Calculated properties

[LDA+SOC] Ti2WRu [P4/mmm]: density of states within about 0.4 eV of the Fermi energy = 0.782 states/eV per atom
[r2SCAN] (100) LaAuZn2In surface [I-4m2], 4.4 Å film: calculated energy gap = 0.00 eV
[AM05] pilsenite (Bi4Te3) [R-3m], Ti dopant on a Bi site (3-fold site), 1 in 16 (remark: doubtful: the moment doesn't fit the electron count, so bands are partly filled on this k-mesh): total spin magnetic moment of the cell = 0.784 Bohr magnetons, maximum local spin moment = 0.558 Bohr magnetons
[HSE06] (010) AgGaTe2 surface [P2_1/c], 12.2 Å film: γ_surf = 0.19 J/m²
[HSE06] Bi3Se3O [P6_3/m] (remark: doubtful): density of states within about 0.4 eV of the Fermi energy = 0.270 states/eV per atom
[r2SCAN] Mg2YCu2Ge2 [R-3m]: density of states within about 0.2 eV of the Fermi energy = 0.201 states/eV per atom
[OFR2] ordered RuGe0.5Si0.5 [Fm-3m], neutral antisite Ge on the Ru sublattice, 32-atom cell: density of states within about 0.4 eV of the Fermi energy = 0.307 states/eV per atom
[r2SCAN] CaWO4 [C2/c], Ta dopant on a W site, 1 in 4: unit cell dimension a = 7.425 Å, lattice parameter b = 11.26 Å, lattice parameter c = 5.250 Å, ⟨d⟩ from the doped site to its 4 NNs = 1.868 Å, relative variation of the volume per atom = -0.272 %
[r²SCAN+rVV10] BiFeAl2O6 [R3], neutral vacancy on the O sublattice (4-fold site), 40-atom cell (remark: not the ground state): total spin magnetic moment of the cell = 18 Bohr magnetons, maximum local spin moment = 3.920 Bohr magnetons
[HSE06] Ba3Hf2ZrO9 [P-3m1], neutral vacancy on the O sublattice (next to 1 Hf and 1 Zr), 45-atom cell, from the pure elements (remark: doubtful: it includes the strain energy of another functional's geometry): formation energy E_f = 6.73 eV
[HSE06] (110) Ti3AuAl2 surface [P4/mmm], 6.0 Å film: work function Φ = 4.20 eV
[MS1] Sc2Bi2Sb2Te9, neutral vacancy on the Te sublattice (site 3 of 9) in a sheet, 30-atom cell (remark: doubtful): ionization potential = 4.67 eV
[DD-PBE0] RbCu2VS4 [Ama2], Te dopant on a S site (next to 2 Cu and 1 V), 1 in 16: calculated width of the largest electronic gap close to E_F = 2.398 eV, calculated gap between the highest occupied and lowest unoccupied levels = 2.398 eV; vs lab value: undoped RbCu2VS4 (Ama2): band gap 1.45 eV (optical measurement)
[PET-OMat-S (machine-learned potential)] Zn2Sn2NAs3 [P1]: mean atomic volume = 22.5 Å3/atom
[optPBE-vdW] CdSn3Se4 [P4/mmm]: density of states within about 0.2 eV of the Fermi energy = 0.100 states/eV per atom
[HSE06] BaPd2Ge [R-3m], (11-20) surface, 8.7 Å film: density of states within about 0.2 eV of the Fermi energy = 0.585 states/eV per atom
[HSE06] GdTl9Te6 [I4/m] (remark: doubtful): calculated width of the largest electronic gap close to E_F = 0.630 eV, calculated gap between the highest occupied and lowest unoccupied levels = 0.630 eV
[PBEsol] Ga4NPAs2 [Amm2]: density of states within about 0.4 eV of the Fermi energy = 0.137 states/eV per atom
[BEEF-vdW] SnSi2Ge3 [P6_3mc]: calculated gap between the highest occupied and lowest unoccupied levels = 0.000 eV
[MN12-SX] stibnite Sb2S3: calculated width of the largest electronic gap close to E_F = 1.941 eV, calculated gap between the highest occupied and lowest unoccupied levels = 1.941 eV; vs lab value: band gap 1.7 eV (orthorhombic stibnite, single crystal, optical absorption)
[HSE06] Ti2PtSi2 [P4/mbm]: C33 = 226.4 GPa, C44 = 123.7 GPa, Poisson's ratio (Voigt–Reuss–Hill average) = 0.265, polycrystalline longitudinal elastic wave velocity v_l = 6.435 km s⁻¹, polycrystalline shear wave velocity = 3.639 km s⁻¹, Debye temperature (elastic) = 493.8 K
[PBEsol] InAlAsSb [R3m], neutral vacancy on the Al sublattice, 28-atom cell, from the pure elements (remark: doubtful): formation energy E_f = 2.71 eV
[PBEsol] InGaAl3P5 [Cm], neutral vacancy on the P sublattice (site 4 of 5), 30-atom cell, from the pure elements: formation energy E_f = 4.03 eV
[LDA] Cs2MgBr4 [I4/mmm]: conduction-band effective mass = 0.33 mₑ